Computed values

Task: estimate the r2SCAN result for AgGa2SbTe2 in I-4m2 (on the lattice of AgGa2AsTe2).
Answer: lowest optical phonon frequency at Γ (imaginary shown as negative) 22.84 1/cm

Task: estimate the LDA result for COS in R3m (remark: without LO-TO splitting).
Answer: top zone-centre optical mode 2074 1/cm
In the lab, COS (R3m) shows a highest zone-centre phonon of 2004 cm⁻¹ (film, 65 K, infrared transmission at normal incidence).